Computed values

GeS2 [P3_121, trigonal] by CHGNet 0.3.0 (machine-learned potential) → V/N 23.3 Å^3/atom [measured: GeS2 (I-42d): volume = 22.88 Å³/atom (diffraction)]
Y2Pt3CuAl2 [P3m1] by r²SCAN → V/N 18.4 Å^3/atom